Simulation summary

| Compound | Symmetry | System | Functional | Result | observed |
|---|---|---|---|---|---|
| RhPtNi2(110) surface | #99 | 7.5 Å slab | PBEsol+DMFT | maximum dynamically screened moment of a d shell in the paramagnetic state 0.505 Bohr magnetons; highest instantaneous on-site magnetic moment of the d electrons 1.299 Bohr magnetons; ratio of the quasiparticle effective mass to the band mass 1.842 | - |
| Bi2VSbO8 | #82 | - | PBEsol | relative permittivity εr (electronic contribution, averaged over directions) 6.657; static refractive index n(0) averaged over directions 2.580; birefringence (ne − no) -0.099 | - |
| magnesium peroxide (MgO2) | #205 | Be at the O position (Be_O), Be doping level: 6.25% | r2SCAN0 | theoretical width of the largest electronic gap close to EF 4.681 eV; theoretical E_gap (HOMO-LUMO) 4.681 eV | MgO2 (Pa-3): optical gap 4.41 eV (nanostructure, UV-Vis absorption) |
| La2PdAl2 | C2/m | Ga substituting for Al (4-fold site), 1 in 12 | PBEsol | DOS near EF (about ±0.4 eV) 0.766 states/eV per atom | - |